Simulation summary

[r²SCAN+rVV10] SrEuSe2 (space group R-3m): formation energy from the elements = -2.36 eV atom⁻¹
[r²SCAN] Li2MgGe (space group R-3m): average volume per atom = 16.7 A^3/atom
[HSE] HgSi2O4Cl2 (space group R-3m): computed electronic band gap = 4.63 eV
[r²SCAN+U] Fe3F8 (space group C2/m): computed electronic band gap = 0.47 eV
[r²SCAN] ScRe5B3 (space group Fmmm): average volume per atom = 11.8 A^3/atom
[a study of an altermagnet's splitting in HSE06 (with r²SCAN+U's k-mesh correction)] CoTaO4 (space group I41md) (remark: from a coarse k-mesh): average altermagnetic spin splitting (HSE06) = 0.064 eV
[HSE] TlBaBr3 (space group Pnma): computed electronic band gap = 4.73 eV
[r²SCAN] Cu3SCl (space group Pm-3m): average volume per atom = 17.0 A^3/atom
[r²SCAN disordered spins] CuFe2S3 (space group Cc), transition: Néel: T_N^MFA (disordered-spin method) = 1301 K
[r²SCAN] Sm2Sb2AsTe (space group P4mm): calculated density = 7.41 g/cm^3, formation energy ΔEcp relative to the most competing phases = 192 meV per atom, density of states at the Fermi energy = 0.45 per eV per atom
[GGA-PBE] AgBiS2 (space group P3121): average volume per atom = 24.1 A^3/atom [lab value: AgBiS2 (P-3m1): volume 22.79 Å³/atom (diffraction)]
[r²SCAN] CoBO3 (space group R-3c): rigidity modulus = 161.8 GPa, Young's modulus E = 397 GPa
[r²SCAN] CsAu (space group F-43m): net magnetization = 0.00 μ_B/atom
[r²SCAN] Ni2ZnGaGe (space group P3m1): calculated density = 7.98 g/cm^3, formation energy ΔEcp relative to the most competing phases = -11 meV per atom, atomization energy per atom = 3.81 eV atom⁻¹, density of states at the Fermi energy = 0.28 per eV per atom
[r²SCAN] PdBe3 (space group P63/mmc): average volume per atom = 9.7 A^3/atom
[r²SCAN] KTl (space group P-6) (remark: the magnetic order is undecided): net magnetization = 0.07 μ_B/atom
[HSE] Ba2CoTaSe6 (space group P-3m1): computed electronic band gap = 0.79 eV
[GGA-PBE] LiMgPtP (space group P63mc): net magnetization = 0.00 μ_B/atom
[r²SCAN] Ti2Al5Si (space group P-4m2): net magnetization = 0.00 μ_B/atom
[HSE] AgCa2YSe4 (space group I4/mmm): computed electronic band gap = 1.55 eV
[r²SCAN+rVV10] MnHfO4 (space group P2/c): net magnetization = 0.00 μ_B/atom
[r²SCAN] Ni3BiSbS2 (space group R-3m): computed electronic band gap = 0.00 eV
[HSE] CsAsSO6 (space group Cmcm): computed direct band gap = 5.10 eV
[r²SCAN+U] ZnMn3O6 (space group R3): largest local moment = 4.04 μB, spontaneous magnetization = 0.00 T, energetic preference for ferromagnetism over the lowest-lying alternative ordering = -3 meV per magnetic atom